First-principles data

Task: estimate the r2SCAN+D4 result for monoclinic BiScTe₃ (C2/c).
Answer: bulk elastic modulus 26 GPa

Task: estimate the DFT (r2SCAN) result for tetragonal AgCu₂Cd₂V₃O₁₂ (I4₁/a).
Answer: bulk elastic modulus 96 GPa

Task: estimate the r2SCAN+U result for delafossite CuCrO₂.
Answer: bulk elastic modulus 170 GPa
Measurements on CuCrO2 (R-3m) find a bulk modulus of 156.7 GPa (powder, high-pressure X-ray diffraction).

Task: estimate the r2SCAN+D4 result for W4P3Te2 (R3m).
Answer: bulk elastic modulus 84 GPa